Computed values

B1 AlN by r2SCAN => energy relative to wurtzite 165.7 meV/atom
La2YTi3O9 in P-3m1, at 4 GPa by PBE => relative change in volume ΔV/V0 -2.078 %
Nb3Si4As2 in No. 21 by PBEsol => E_f -0.55 eV per atom
Ge2Sb2SeTe4 in No. 8 by TASK => theoretical E_gap 0.39 eV; vs experiment: Ge2Sb2SeTe4 (alloy, R-3m): band gap = 0.59 eV (film, FTIR reflectance and ellipsometry)